{"compound": "YTaN₂O (110)", "space_group": "Pmc2₁", "system": "9.4 Å thick", "method": "HSE06", "computed Eg (direct) [eV]": 3.602, "experiment": "bulk YTaN2O (alloy, Pnma): band gap = 2.1 eV (diffuse reflectance)"}
{"compound": "AgBSe₂ (110)", "space_group": "I4̄2d", "system": "8.0 Å thick", "method": "r²SCAN", "computed Eg (direct) [eV]": 2.002}
{"compound": "SrInAlGe₂ (112̄0)", "space_group": "P3m1", "system": "4.4 Å thick", "method": "HSE06", "computed Eg (direct) [eV]": 0.879}
{"compound": "CdInSbSe (112̄0)", "space_group": "R3m", "system": "13.4 Å thick", "method": "HSEsol", "computed Eg (direct) [eV]": 1.263}
{"compound": "SnGeS2Se2", "space_group": "P21/m", "system": "sheet, 3 layers", "method": "r²SCAN", "computed Eg (direct) [eV]": 0.693}
{"compound": "KSrRhH₆", "space_group": "F4̄3m", "method": "r²SCAN", "computed Eg (direct) [eV]": 3.373}
{"compound": "Cu₂SnS₃ (dicopper tin trisulfide)", "space_group": "Imm2", "system": "(010)-oriented surface, 17.1 Å thick", "method": "HSEsol", "computed Eg (direct) [eV]": 0.674}
{"compound": "Sr₃SeTe₂ (100)", "space_group": "Immm", "system": "9.1 Å thick", "method": "GGA-PBEsol", "computed Eg (direct) [eV]": 1.871}